{"compound": "Pb2TiO5", "space_group": "Cmce", "method": "a learned potential, on a structure that the potential relaxed and DFT didn't", "V_MLIP (MLIP-relaxed geometry, not DFT-relaxed) [Å³ per atom]": 13.41, "formation energy from a machine-learning potential on its own relaxed structure without DFT relaxation [eV atom⁻¹]": -1.770, "ΔE_MLIP vs. competing phases (MLIP-relaxed, not DFT-relaxed) [meV per atom]": 123}
{"compound": "Ti2VGa", "space_group": "I4/mcm", "method": "a learned potential, on a structure that the potential relaxed and DFT didn't", "V_MLIP (MLIP-relaxed geometry, not DFT-relaxed) [Å³ per atom]": 15.82, "formation energy from a machine-learning potential on its own relaxed structure without DFT relaxation [eV atom⁻¹]": -0.201, "ΔE_MLIP vs. competing phases (MLIP-relaxed, not DFT-relaxed) [meV per atom]": 112}
{"compound": "AlVO3", "space_group": "R-3", "method": "a learned potential, on a structure that the potential relaxed and DFT didn't", "V_MLIP (MLIP-relaxed geometry, not DFT-relaxed) [Å³ per atom]": 9.23, "formation energy from a machine-learning potential on its own relaxed structure without DFT relaxation [eV atom⁻¹]": -2.995, "ΔE_MLIP vs. competing phases (MLIP-relaxed, not DFT-relaxed) [meV per atom]": 31}
{"compound": "MnFe3B2", "space_group": "Fdd2", "method": "a learned potential, on a structure that the potential relaxed and DFT didn't", "V_MLIP (MLIP-relaxed geometry, not DFT-relaxed) [Å³ per atom]": 9.05, "formation energy from a machine-learning potential on its own relaxed structure without DFT relaxation [eV atom⁻¹]": -0.220, "ΔE_MLIP vs. competing phases (MLIP-relaxed, not DFT-relaxed) [meV per atom]": 40}
{"compound": "Ca2CuGeAs2", "space_group": "R3m", "method": "a learned potential, on a structure that the potential relaxed and DFT didn't", "V_MLIP (MLIP-relaxed geometry, not DFT-relaxed) [Å³ per atom]": 22.07, "formation energy from a machine-learning potential on its own relaxed structure without DFT relaxation [eV atom⁻¹]": -0.700, "ΔE_MLIP vs. competing phases (MLIP-relaxed, not DFT-relaxed) [meV per atom]": 164}
{"compound": "CuGa3O5", "space_group": "P-1", "method": "a learned potential, on a structure that the potential relaxed and DFT didn't", "V_MLIP (MLIP-relaxed geometry, not DFT-relaxed) [Å³ per atom]": 10.68, "formation energy from a machine-learning potential on its own relaxed structure without DFT relaxation [eV atom⁻¹]": -1.951, "ΔE_MLIP vs. competing phases (MLIP-relaxed, not DFT-relaxed) [meV per atom]": 51}
{"compound": "Ni2Pd9InSe2", "space_group": "P4/mmm", "method": "a learned potential, on a structure that the potential relaxed and DFT didn't", "V_MLIP (MLIP-relaxed geometry, not DFT-relaxed) [Å³ per atom]": 15.31, "formation energy from a machine-learning potential on its own relaxed structure without DFT relaxation [eV atom⁻¹]": -0.255, "ΔE_MLIP vs. competing phases (MLIP-relaxed, not DFT-relaxed) [meV per atom]": 47}
{"compound": "Sm4Tc7Si6", "space_group": "Im-3m", "method": "a learned potential, on a structure that the potential relaxed and DFT didn't", "V_MLIP (MLIP-relaxed geometry, not DFT-relaxed) [Å³ per atom]": 17.00, "formation energy from a machine-learning potential on its own relaxed structure without DFT relaxation [eV atom⁻¹]": -0.383, "ΔE_MLIP vs. competing phases (MLIP-relaxed, not DFT-relaxed) [meV per atom]": 223}
{"compound": "CoS2", "space_group": "P-3m1", "method": "a learned potential, on a structure that the potential relaxed and DFT didn't", "V_MLIP (MLIP-relaxed geometry, not DFT-relaxed) [Å³ per atom]": 14.78, "formation energy from a machine-learning potential on its own relaxed structure without DFT relaxation [eV atom⁻¹]": -0.351, "ΔE_MLIP vs. competing phases (MLIP-relaxed, not DFT-relaxed) [meV per atom]": 161, "experimental value": "CoS2 (Pa-3): volume 14.16 Å³/atom (295 K, diffraction); CoS2 (cubic, Pa-3): formation enthalpy -153.1 kJ/mol (298 K)"}
{"compound": "La3O4", "space_group": "I-43d", "method": "a learned potential, on a structure that the potential relaxed and DFT didn't", "V_MLIP (MLIP-relaxed geometry, not DFT-relaxed) [Å³ per atom]": 15.02, "formation energy from a machine-learning potential on its own relaxed structure without DFT relaxation [eV atom⁻¹]": -3.391, "ΔE_MLIP vs. competing phases (MLIP-relaxed, not DFT-relaxed) [meV per atom]": 180}
{"compound": "La8Al15", "space_group": "R-3m", "method": "a learned potential, on a structure that the potential relaxed and DFT didn't", "V_MLIP (MLIP-relaxed geometry, not DFT-relaxed) [Å³ per atom]": 23.05, "formation energy from a machine-learning potential on its own relaxed structure without DFT relaxation [eV atom⁻¹]": -0.476, "ΔE_MLIP vs. competing phases (MLIP-relaxed, not DFT-relaxed) [meV per atom]": 53}
{"compound": "Ti8OsCu2Te", "space_group": "C2/m", "method": "a learned potential, on a structure that the potential relaxed and DFT didn't", "V_MLIP (MLIP-relaxed geometry, not DFT-relaxed) [Å³ per atom]": 16.13, "formation energy from a machine-learning potential on its own relaxed structure without DFT relaxation [eV atom⁻¹]": -0.262, "ΔE_MLIP vs. competing phases (MLIP-relaxed, not DFT-relaxed) [meV per atom]": 49}